Calculated properties

We ran RS-DDH on Mo replacing La in fergusonite NbLaO4 (1 in 4) (remark: doubtful) and found that its computed widest gap near the Fermi level is 3.212 eV. When undoped NbLaO4 (monoclinic fergusonite, C2/c) is measured, the band gap is 4.35 eV (powder, UV-vis diffuse reflectance).